Task: estimate the r2SCAN+rVV10 result for MgSnGe4O6 in Pmm2.
Answer: volume per atom 15 A^3/atom

Experimentally, Na3Sb (P63/mmc) has a volume of 29.48 Å³/atom (diffraction).
Task: estimate the MACE-MPA-0+D3(BJ) (machine-learned potential) result for hexagonal sodium antimonide in #194.
Answer: volume per atom 27 A^3/atom

Task: estimate the PET-OMAD-S (machine-learned potential) result for Ta2NbVO10 in Pm.
Answer: volume per atom 17 A^3/atom

When BiI3 (R-3) is measured, the volume is 42.23 Å³/atom (diffraction).
Q: What does PBE+D3(BJ) give for rhombohedral bismuth iodide?
A: The volume per atom is 42 A^3/atom.

Task: estimate the PBEsol result for Ti5ZrHf2N4 in #38.
Answer: volume per atom 13 A^3/atom

In experiments on SrTiO3 (I4/mcm), the volume is 11.84 Å³/atom (diffraction).
Q: What does AM05 give for tetragonal SrTiO3 in I4/mcm?
A: The volume per atom is 12 A^3/atom.

Q: What does rev-vdW-DF2 give for MnFeSe2 in P-4m2?
A: The volume per atom is 18 A^3/atom.

Q: What does GFN1-xTB (tight binding) give for Al2InAs3 in #119 (remark: doubtful: it relaxed to a cell whose proportions differ from the given one's by over 8%)?
A: The volume per atom is 23 A^3/atom.

Task: estimate the SevenNet-l3i5 (machine-learned potential) result for AlTaTiC in #164.
Answer: volume per atom 14 A^3/atom

Task: estimate the AM05 result for ZrTi2Ta2N5 in Immm.
Answer: volume per atom 10 A^3/atom

Q: What does PBE give for GaIn3Cd2O8 in #166?
A: The volume per atom is 14 A^3/atom.

Q: What does MACE-MPA-0 (machine-learned potential) give for TiWO4 in #119 (remark: doubtful: it relaxed to a cell whose proportions differ from the given one's by over 8%)?
A: The volume per atom is 13 A^3/atom.

Q: What does PET-OMat-S (machine-learned potential) give for Ni3PdIr2Si3 in #38?
A: The volume per atom is 13 A^3/atom.

Q: What does MACE-MPA-0 (machine-learned potential) give for Hf3BaO6 in #160?
A: The volume per atom is 14 A^3/atom.

Experimentally, CrCl3 (P3212) has a volume of 22.60 Å³/atom (diffraction).
Task: estimate the rev-vdW-DF2 result for rhombohedral chromium trichloride.
Answer: volume per atom 22 A^3/atom

In the lab, BaSi2 (P6/mmm) shows a volume of 26.87 Å³/atom (diffraction).
Q: What does PBEsol give for barium disilicide in #191?
A: The volume per atom is 24 A^3/atom.

Q: What does PET-OMat-S (machine-learned potential) give for trinickel aluminide in #225?
A: The volume per atom is 11 A^3/atom.

Q: What does PET-MAD-S 1.6 (machine-learned potential) give for Cs2KRbS6 in Cm?
A: The volume per atom is 32 A^3/atom.

Task: estimate the LDA result for Cr2Ag6O8BrCl in #99.
Answer: volume per atom 15 A^3/atom

Task: estimate the PET-MAD-S 1.6+D3(BJ) (machine-learned potential) result for Ca3MgF8 in Immm.
Answer: volume per atom 14 A^3/atom

Measurements on Sb2Se3 (Pnma) find a volume of 27.09 Å³/atom (diffraction).
Task: estimate the PBEsol+D3 result for antimony triselenide in #12.
Answer: volume per atom 26 A^3/atom

Task: estimate the PET-OMAD-S (machine-learned potential) result for HfZr2N3 in I4/mmm.
Answer: volume per atom 12 A^3/atom

Task: estimate the r2SCAN result for In3SbAs2 in Cmc21.
Answer: volume per atom 31 A^3/atom

Q: What does r2SCAN+D3(BJ) give for SrSbSe2F in #129?
A: The volume per atom is 24 A^3/atom.